La4Rh8P9 (Cmcm): calculated and measured properties

Volume
- calculated, DFT-r2SCAN: 17.13 Å³/atom
- experiment: 16.94 Å³/atom (293 K, diffraction)